First-principles data

compound & symmetry & method & mean atomic volume [Å^3/atom] & expt. \\
\hline
BiCuS3 & #62 & r²SCAN & 22.7 & - \\
Ca2P3Pd & #69 & r²SCAN & 19.9 & - \\
I3RbTi & #1 & r2SCAN+U+rVV10 & 39.0 & I3RbTi (P63cm): volume 38.58 Å³/atom (diffraction) \\
Rb3Y3NpSe8 & R-3m & r2SCAN+rVV10 & 32.0 & - \\
AlKMgSb2 & #12 & r2SCAN+rVV10 & 31.0 & - \\
Y2Rh5InSi2 & P4/mbm & r²SCAN & 16.6 & - \\
AlFePt2 & #47 & r²SCAN & 14.1 & - \\
Ba6O15Rh5 & #155 & r²SCAN & 15.0 & - \\